First-principles data

columbium (at p = 12 GPa) was studied in PET-OMat-S (machine-learned potential), where its volume equals 17.2 Å³ per atom. Experiment gives Nb (Im-3m) at ambient pressure a volume of 18.07 Å³/atom (diffraction).

Within PBEsol, sphalerite (zinc monosulfide) (-0.8% [111] uniaxial strain) is found to have a volume of 19.1 Å³ per atom. Measurements on unstrained ZnS (F-43m) find a volume of 19.84 Å³/atom (diffraction).